Calculated properties

[rev-vdW-DF2] IRb in I4/m: volume = 62 A^3/atom [measured: IRb (Fm-3m): volume = 49.21 Å³/atom (diffraction)]
[r2SCAN] Gd2LiMoO6 in P-1: volume = 13 A^3/atom